Within PET-OMat-S (machine-learned potential), Ni3CuO [#221] is found to have a frequency of the lowest Γ-point optical mode (negative values denote imaginary frequencies) of 96.09 cm^-1.

Within mBJ, Al5As3Se3 [#25] (under 2 GPa) is found to have a mh* (harmonic average over directions) of 1.021 m_e.

Within OFR2, CaZnGe [P63/mmc] is found to have a heat of formation of -0.58 eV/atom.

Within rev-vdW-DF2, Ta2WVTe8 [P3m1] (remark: doubtful) is found to have an electronic density of states near the Fermi level (within about 0.4 eV) of 0.560 states/eV per atom and a spin polarisation of the electronic states near the Fermi level of -5.24 %.

As measured, P (orthorhombic black phosphorus (A17), Cmce) has a band gap of 0.35 eV. P [Pa-3] was studied in v2-sregTM, where its calculated bandgap equals 1.66 eV.

CaPt2ZnSn [P4/nmm] was studied in PBEsol, where its heat of formation equals -0.68 eV/atom.

Within HSE06+BSE, SnGe2O6 [P-31m] is found to have a BSE refractive index at 589 nm of 2.084.

In3PAs2 [#119] was studied in LDA, where its average volume per atom equals 26.7 Å³/atom.

cubic perovskite PbSnO3 was studied in LDA+U (remark: doubtful), where its mh* (harmonic average over directions) equals 1.496 m_e.

M-fergusonite LuNbO4 (+2% uniaxial strain parallel to [010]) was studied in r2SCAN, where its calculated bandgap equals 4.09 eV.

Within r2SCAN, Sc5Ge3 [#193] (remark: doubtful: the average over energy may be far from the value at the Fermi level itself, and can even change the other way) is found to have an electronic density of states near the Fermi level (within about 0.4 eV) of 0.577 states/eV per atom.

Within r²SCAN+D3(BJ)-ATM, TaSe2 [Fmm2] is found to have an electronic density of states near the Fermi level (within about 0.2 eV) of 0.772 states/eV per atom and an average vF of 2.713 10⁵ m/s.

CaO2 [#139] (under 4 GPa) was studied in HSE06, where its average volume per atom equals 11.6 Å³/atom.

ordered Ta0.75Nb0.25 [#63] (+3.38% [001]/[100] shear strain) was studied in PBEsol, where its calculated bandgap equals 0.00 eV.

Within r2SCAN, RhC6N6H3 [P-31m] is found to have an average volume per atom of 13.6 Å³/atom.

TcOF4 [#15] was studied in r²SCAN+rVV10, where its average nearest-neighbor distance at the 5-coordinate Tc site equals 1.812 Å.

Within r²SCAN+rVV10, PbC2O4 [#15] (at the lattice parameters of SnC2O4) is found to have a mean NN distance of 1.427 Å and an average nearest-neighbor distance at the 4-coordinate Pb site of 2.459 Å.

Mo3Ru2 [#166] was studied in MS-B86bl, where its electronic density of states near the Fermi level (within about 0.2 eV) equals 0.796 states/eV per atom.

Experimentally, unstrained MnN (θ, tetragonally distorted rocksalt, I4/mmm) has an ordered moment of 3.3 μB (for Mn, 298 K, neutron powder diffraction). Within r2SCAN, MnN [#139] (ε_biax = -1% in the (100) plane) is found to have an electronic density of states near the Fermi level (within about 0.4 eV) of 0.299 states/eV per atom, a largest local spin magnetic moment μ_spin of 3.398 μB, a strain energy of 2.683 meV atom⁻¹ and a mean in-plane normal stress in the tension-positive convention of -4.943 GPa.

Within r2SCAN, CoAg3Au2Sn8 [#6] is found to have an average nearest-neighbor distance at the 8-coordinate Ag site of 2.883 Å.

FeCo3Pt3 [#8] was studied in PBEsol+DMFT, where its calculated bandgap equals 0.00 eV.

ordered In0.5Al2.5BN4 [#156] was studied in LDA (remark: doubtful: it includes the strain energy of another functional's geometry), where its heat of formation equals -1.14 eV/atom.

GaB4As3PSb [P1] (+2% biaxial strain in the (100) plane) was studied in PBEsol (remark: doubtful), where its electron band mass equals 0.32 m_e.

In6AlPSb6 [#44] (at the lattice parameters of Ga6AlPSb6) was studied in PBEsol, where its electronic density of states near the Fermi level (within about 0.4 eV) equals 0.047 states/eV per atom.